{"formula": "Cs2PbSnI6", "sg": "Pmc2_1", "case": "+1.5% biaxial strain in the (001) plane", "xc": "HSE06@PBE", "calculated bandgap energy [eV]": 2.7, "measured": "Cs2PbSnI6 (alloy, Pnma): band gap = 1.35 eV (film, optical absorption onset)"}
{"formula": "AgCuGa", "sg": "I4mm", "xc": "PBEsol", "calculated density [g/cc]": 9.283, "average nearest-neighbor distance [angstrom]": 2.598, "unit cell dimension a [angstrom]": 3.151, "c-axis length [angstrom]": 8.691, "average distance from the Ga site to its 14 nearest neighbors [angstrom]": 2.828}
{"formula": "Ga4P2AsSb", "sg": "Amm2", "case": "+3% uniaxial strain along [100]", "xc": "PBEsol+D3(BJ)", "remark": "doubtful: the gap is so narrow that the bands may be crossed or inverted", "calculated bandgap energy [eV]": 0.1}
{"formula": "MnB2O4F", "sg": "P32", "xc": "PBE+U", "formation energy [eV per atom]": -2.6}
{"formula": "LaCrGe2", "sg": "Cmcm", "xc": "PBEsol", "unit cell dimension a [angstrom]": 4.432, "lattice parameter b [angstrom]": 17.00, "c-axis length [angstrom]": 4.401, "calculated density [g/cc]": 6.734, "average nearest-neighbor distance [angstrom]": 2.662, "min. Cr–1NN distance [angstrom]": 2.448}
{"formula": "platinum disulfide (PtS2)", "case": "two-dimensional crystal, on the lattice of PtSe2", "xc": "PBEsol", "ionisation energy [eV]": 6.2}
{"formula": "Sb3As", "sg": "R-3m", "case": "+3% biaxial strain in the (0001) plane", "xc": "PBE", "mean atomic volume [Å³/atom]": 30}
{"formula": "zirconium ditelluride (ZrTe2)", "sg": "Pa-3", "xc": "r2SCAN", "mean atomic volume [Å³/atom]": 31}
{"formula": "InAlO3", "sg": "P6_3/mmc", "case": "-1% biaxial strain in the (10-10) plane", "xc": "PBE", "ΔE vs. the undeformed cell [meV atom⁻¹]": 2.097, "average of the two in-plane principal stresses (tension taken as positive) [GPa]": -2.984}
{"formula": "BaCuGaP2", "sg": "I-4m2", "case": "+0.5% uniaxial strain along [100]", "xc": "PBE", "remark": "doubtful", "N(E) within ~0.2 eV of EF [states/eV per atom]": 0.104}
{"formula": "indium nitride (InN)", "case": "+1.5% uniaxial strain along [1-100]", "xc": "PBEsol", "mean atomic volume [Å³/atom]": 15, "measured": "unstrained InN (P63mc): volume = 15.39 Å³/atom (diffraction)"}
{"formula": "Ba2SbF", "sg": "P4/mmm", "xc": "SevenNet-0 (machine-learned potential)", "GH [GPa]": 13.12, "Young's modulus (Voigt–Reuss–Hill average) [GPa]": 34.29, "C11 [GPa]": 54.62, "C12 [GPa]": 25.99, "C13 [GPa]": 14.23, "C33 [GPa]": 49.80}